First-principles data

crystal  space group  case  theory  remark  result  experimental value
rhombohedral Y₃ScO₆  R3  uniaxial strain ε = +1.6% along [0001]  revM11  -  calculated lowest direct bandgap 11.78 eV  -
4H-zinc(II) sulfide  P6₃mc  -  DD-PBE0  -  calculated energy gap 3.36 eV  band gap = 3.85 eV (4H)
cubic Mg₂RuH₆  Fm-3m  uniaxial strain ε = +1% along [111]  r2SCAN  doubtful: two programs disagree under PBEsol  reciprocal of the direction-averaged inverse hole effective mass 6.965 m_0  -
triclinic C₁₀H₁₄MgN₄O₈  P-1  under biaxial strain of +1.5% in the (001) plane  SevenNet-l3i5+D3(BJ) (machine-learned potential)  -  volume 9.3 Å³ per atom  unstrained C10H14MgN4O8 (P-1): volume = 9.69 Å³/atom (293 K, diffraction)
hexagonal K₂ScInO₄  P-6m2  -  PBEsol  -  calculated energy gap 2.48 eV  -
cubic YSi₂ (yttrium disilicide)  Fm-3m  -  r2SCAN  -  enthalpy of formation 0.22 eV atom⁻¹  -
trigonal Bi₂Se₂ICl  P3m1  -  GLLB-SC  -  calculated energy gap 1.81 eV  -
Ga2AsP  Pmc21  -  GAM  -  GH 46.54 GPa; polycrystalline Young's modulus (Hill) 112.6 GPa; Poisson's ratio (Hill) 0.210; empirically predicted hardness HV 7.028 GPa; isotropic aggregate VP 5.318 km/s  -
CsAuO  Cmcm  -  N12  -  volume 31.3 Å³ per atom  CsAuO (I4/mmm): volume = 26.54 Å³/atom (diffraction)
Cs4SnO4  C2/m  -  r2SCAN  doubtful  reciprocal of the direction-averaged inverse hole effective mass 3.036 m_0  -
orthorhombic RhCo₃Ni₂  Amm2  -  r2SCAN  -  volume 11.3 Å³ per atom  -
orthorhombic TiZr₇  Immm  -  MACE-MPA-0 (machine-learned potential)  -  enthalpy of formation 0.09 eV atom⁻¹  -
rhombohedral K₃TeO₃F₃  R3  -  PBEsol  -  static relative permittivity 6.8  -
hexagonal Ni₇Ge  P-6m2  under biaxial strain of +3.6% in the (0001) plane  PBEsol  -  magnetic moment 0.32 Bohr magnetons per atom  -
TaMoSi2  R-3m  -  PET-MAD-S 1.6 (machine-learned potential)  -  GH 62.14 GPa; polycrystalline Young's modulus (Hill) 165.1 GPa; stiffness matrix element C11 235.8 GPa; stiffness matrix element C12 106.8 GPa; stiffness matrix element C13 136.6 GPa; stiffness matrix element C33 211.7 GPa  -
Pd2AlSn  P21/c  -2.4% uniaxial strain along [001], other dimensions held  PBEsol  doubtful  density of states within about 0.4 eV of the Fermi energy 0.265 states/eV per atom; strain energy 5.999 meV per atom  -
hexagonal CrAu₃  P6₃/mmc  magnetic moments in a 90° spiral  PBEsol  -  calculated energy gap 0.00 eV  -
tetragonal LaNiGa₃  I4mm  -  r2SCAN  -  enthalpy of formation -0.68 eV atom⁻¹  -
Sc6C2N  C2/m  -  PET-OMat-S (machine-learned potential)  -  K0 82 GPa  -
trigonal TaNbN₂  P-3m1  -  AM05  -  density of states within about 0.4 eV of the Fermi energy 0.271 states/eV per atom  -
hexagonal USi₂ (uranium disilicide)  P6/mmm  -  PET-OMat-S (machine-learned potential)  doubtful: it relaxed to a cell whose proportions differ from the given one's by over 8%; without LO-TO splitting  ω_max(Γ) 307 cm⁻¹  -
monoclinic La₄Cd₄SiGe₃  C2  -  r2SCAN  -  enthalpy of formation -0.61 eV atom⁻¹  -
rhombohedral In₂Cu₃  R-3m  -  rVV10  doubtful: it relaxed to a cell whose proportions differ from the given one's by over 8%  volume 18.3 Å³ per atom  -
trigonal MgZn₃Se₄  P3m1  -  vdW-DF-cx  -  calculated lowest direct bandgap 1.507 eV  -